[rigid-ion Morse (force field)] ilmenite-type MgGeO3 (space group R-3), -3% biaxial strain in the (10-10) plane: energy relative to the unstrained cell = 21.07 meV/atom, mean in-plane stress, positive in tension = -11.85 GPa
[r2SCAN meta-GGA] ZrTa2C (space group Cmmm), -1% biaxial strain in the (001) plane: density of states within about 0.2 eV of the Fermi level = 0.498 states/eV per atom, mean Fermi velocity = 4.078 10⁵ m/s, energy relative to the unstrained cell = 4.594 meV/atom, mean in-plane stress, positive in tension = -4.603 GPa
[DFT (PBEsol)] Mo8Ta (space group I4/mmm), at a pressure of 4.5 GPa: lowest optical phonon at the zone centre (negative if imaginary) = 130.5 cm⁻¹
[DFT (PBEsol)] Mo3Ti2Nb4 (space group P-3m1): volume = 16.3 Å³ per atom
[DFT (PBEsol)] Co7Mn (space group Fm-3m): formation energy = 0.06 eV per atom
[DFT-LDA] CrMoTi2 (space group Fm-3m) (remark: not the ground state): density of states within about 0.2 eV of the Fermi level = 1.644 states/eV per atom, mean Fermi velocity = 3.026 10⁵ m/s, spin polarisation near the Fermi level = -36.75 %, largest spin moment on one atom = 1.784 μB
[HSE06 hybrid DFT] ordered SnS0.4Se0.4Te0.2 (space group R3m), (10-10)-plane biaxial strain: +1.2%: computed band gap = 0.24 eV
[r2SCAN meta-GGA] ZnSc2Zr3 (space group P4/mmm) (remark: without LO-TO splitting): highest zone-center phonon = 182 cm⁻¹
[rMS-RPBEl] ordered Mg0.5Cd0.25Zn0.25Te (space group P-4m2), at a pressure of 3 GPa: volume = 31.3 Å³ per atom
[HSE12s] ZnCdMgS3 (space group R3m), -1% uniaxial deformation along [11-20]: computed smallest direct gap = 2.947 eV
[PET-OMat-S (machine-learned potential)] ZrTiAs2 (space group P-6m2): lowest optical phonon at the zone centre (negative if imaginary) = 97.40 cm⁻¹
[PBEsol+SOC] Mo3S4Se2 (space group P3m1), on the lattice of Zr3S4Se2: magnetic moment = 0.24 μB per atom
[r2SCAN meta-GGA] NaGaSTe (space group Cc): lattice constant a = 9.347 Å, lattice constant b = 9.798 Å, lattice constant c = 6.412 Å, density = 3.785 g/cm³, mean distance to the nearest neighbour = 2.493 Å, β of the conventional cell = 131.0 °
[DFT-LDA] Y6Ge2TeSe3 (space group C2) (remark: doubtful: it includes the strain energy of another functional's geometry): energy of mixing from Y3GeTe2 and Y3GeSe2 in the Immm structure = 12.07 meV/atom
[PET-OMat-S (machine-learned potential)] ordered Na0.5Li0.5CaAs0.5P0.5 (space group Pm), 2/2 superlattice: formation energy = -0.90 eV per atom
[DFT (PBEsol)] CuSrLiF6 (space group P312): formation energy = -2.60 eV per atom
[r2SCAN meta-GGA] CuAuIn4 (space group I422) (remark: without LO-TO splitting): highest zone-center phonon = 170 cm⁻¹
[optB88-vdW] BaAg2Sn2 (space group I4/mmm): density of states within about 0.2 eV of the Fermi level = 0.384 states/eV per atom
[PET-OMAD-S (machine-learned potential)] gamma-Ge3N4, +2% uniaxial deformation along [001] (remark: without LO-TO splitting): highest zone-center phonon = 808 cm⁻¹; vs measured: unstrained Ge3N4 (Fd-3m): highest zone-centre phonon 854 cm⁻¹ (polycrystal, Raman)
[r2SCAN meta-GGA] GaIn2N2As (space group P3m1): volume = 17.7 Å³ per atom
[SOGGA] ordered In0.75Ga0.25P0.25Sb0.75 (space group Pm), +4.5% [001]/[010] shear strain: energy relative to the unstrained cell = 4.739 meV/atom, shear stress = 1.128 GPa
[DFT (PBEsol)] Ni2CoIrSi2 (space group P4mm): elastic constant C13 = 183.4 GPa, elastic constant C33 = 397.9 GPa, elastic constant C44 = 66.58 GPa, largest spin moment on one atom = 0.664 μB, Poisson's ratio (Hill average) = 0.371
[TM] CuBaAs2 (space group Cmcm), (001) plane strained biaxially by -1.5%, remaining dimensions unchanged: density of states within about 0.2 eV of the Fermi level = 0.329 states/eV per atom
[DFT (PBEsol)] Al3NiRu2 (space group P-3m1), (0001) plane strained biaxially by +4.5%, remaining dimensions unchanged: lowest optical phonon at the zone centre (negative if imaginary) = 147.5 cm⁻¹
[HSE06 hybrid DFT] wurtzite BP, (11-20)-plane biaxial strain: +1.5%: computed band gap = 1.68 eV; vs measured: unstrained BP (adamantine, F-43m): band gap 2.0 eV (300 K)
[MACE-MPA-0 (machine-learned potential)] Cr4Zn (space group I4/m): elastic constant C44 = 77.91 GPa, Poisson's ratio (Hill average) = 0.250, longitudinal speed of sound in a polycrystal = 5.766 km/s, transverse speed of sound in a polycrystal = 3.330 km/s, elastic Debye temperature = 476.8 K
[PET-OMat-S (machine-learned potential)] 2H-CuYO2, at a pressure of 5 GPa: volume = 14.9 Å³ per atom
[HSE06 hybrid DFT] InO (space group I4/mmm), at 8 GPa: computed band gap = 2.21 eV
[HSE06 hybrid DFT] Ba2MoZnN (space group P4/mmm) (remark: doubtful: it includes the strain energy of another functional's geometry): formation energy = -0.09 eV per atom
[TPSS] NiCoY2B2N2 (space group P-4m2): formation energy = -1.14 eV per atom
[DFT (PBEsol)] AuBiOTe (space group P4/nmm): bulk modulus = 81 GPa
[r2SCAN meta-GGA] B19 PdTi, (100)-plane biaxial strain: -1.2%: lowest optical phonon at the zone centre (negative if imaginary) = 78.49 cm⁻¹